DFT results

compound & space group & system & theory & volume per atom [Å³ per atom] & measured \\
\hline
TaMoAs2 & P21/m & - & PBE & 17.2 & - \\
TaWCN & P3m1, trigonal & 1 + 1 superlattice & PET-OMat-S (machine-learned potential) & 13.1 & - \\
MgCdZn2O4 & Pm, monoclinic & 1 + 1 superlattice & PBEsol & 12.9 & - \\
TiAlW4 & Cmme, orthorhombic & 2 + 2 superlattice & EAM (force field) & 16.6 & - \\
La2Te2BrCl & Pmc2_1, orthorhombic & 1 + 1 superlattice & MACE-MPA-0 (machine-learned potential) & 29.6 & - \\
Zn2SeS & P3m1 & 4 + 4 superlattice & PBEsol & 20.8 & - \\
hcp Au & - & - & MACE-MPA-0 (machine-learned potential) & 18.1 & volume 17.77 Å³/atom (diffraction) \\
TmFe2Ge2 & I4/mmm, tetragonal & - & PBE & 16.2 & - \\